First-principles data

Calculations on W3ReSe4Te4 (space group Imm2) with optB88-vdW (remark: doubtful: it includes the strain energy of another functional's geometry) yield an energy of formation of -0.21 eV/atom.

Experimentally, ErPt (Pnma) has a formation enthalpy of -237 kJ/mol (powder, direct synthesis calorimetry). With r2SCAN, we obtain for ErPt (space group Pnma) (remark: doubtful: it includes the strain energy of another functional's geometry) an energy of formation of -1.54 eV/atom.

With PBEsol, we obtain for Fe3CoPt4 (space group P4/mmm) an energy of formation of -0.17 eV/atom.

Calculations on an atomically thin sheet of ordered Hf0.75Ti0.25SSe (space group Pm) (number of layers: 1) with LDA (remark: doubtful: it includes the strain energy of another functional's geometry) yield an energy of formation of -1.46 eV/atom.

With SCAN+rVV10, we obtain for GaSiO3 (space group P-31m) an energy of formation of -2.36 eV/atom.

Calculations on Ca3RhSn3 (space group C2/m) with rVV10 (remark: doubtful: it includes the strain energy of another functional's geometry) yield an energy of formation of -0.65 eV/atom.

With PBEsol, we obtain for ordered La2FeAl0.5Ga0.5C (space group I4/mmm) an energy of formation of -0.21 eV/atom.

With r2SCAN, we obtain for TaTi2Nb3Pt2 (space group C2) an energy of formation of -0.59 eV/atom.

Calculations on Zr3MoHf2Ta2C4N4 (space group C2/m) with r2SCAN yield an energy of formation of -1.25 eV/atom.

With PET-MAD-S 1.6 (machine-learned potential), we obtain for Pd5Sn (space group R32) an energy of formation of -0.33 eV/atom.

Calculations on Ti2Fe3Pt4 (space group C2/m) with HSE06 (remark: doubtful: it includes the strain energy of another functional's geometry) yield an energy of formation of -0.72 eV/atom.

With HSE06, we obtain for Ta4Co3Ru5Al4 (space group P-43m) (remark: doubtful: it includes the strain energy of another functional's geometry) an energy of formation of -0.80 eV/atom.

With MACE-MPA-0 (machine-learned potential), we obtain for La2SiO5 (space group P21/c) an energy of formation of -3.51 eV/atom.

Measurements on Mn5Al8 (R3m) find a formation enthalpy of -40.8 kcal/mol (298 K). With LDA, we obtain for rhombohedral Mn5Al8 (remark: doubtful: it includes the strain energy of another functional's geometry) an energy of formation of -0.08 eV/atom.

With WC, we obtain for ordered Pt2Al0.5Ga0.5 (space group Pmc2_1) (remark: doubtful: it includes the strain energy of another functional's geometry) an energy of formation of -0.61 eV/atom.

Calculations on YTiPt (space group P-62m) with SevenNet-l3i5 (machine-learned potential) yield an energy of formation of -0.86 eV/atom.

Calculations on Co2AlSi (space group Fm-3m) with BEEF-vdW (remark: doubtful: it includes the strain energy of another functional's geometry) yield an energy of formation of -0.55 eV/atom.

With r2SCAN, we obtain for Ti3Ag (space group P4/nmm) an energy of formation of 0.01 eV/atom.

With PBEsol, we obtain for Pd4Cu3Sn2 (space group C2/m) an energy of formation of -0.35 eV/atom.

Calculations on Hg4Zn3Cd3S6Te4 (space group Cm) with r2SCAN+SOC (remark: doubtful: it includes the strain energy of another functional's geometry) yield an energy of formation of -0.49 eV/atom.

Calculations on Ni2Cu7 (space group P-31m) with PBEsol yield an energy of formation of 0.00 eV/atom.

With PET-OMAD-S+D3(BJ) (machine-learned potential), we obtain for RhTeBr (space group C2/m) (remark: doubtful: it relaxed to a cell whose proportions differ from the given one's by over 8%) an energy of formation of -0.49 eV/atom.

With SCAN, we obtain for YAgZrS4 (space group Imma) an energy of formation of -1.69 eV/atom.

Calculations on ordered CaY2Hf0.5Ti0.5P4 (space group C2/m) with PET-OMAD-S (machine-learned potential) yield an energy of formation of -1.38 eV/atom.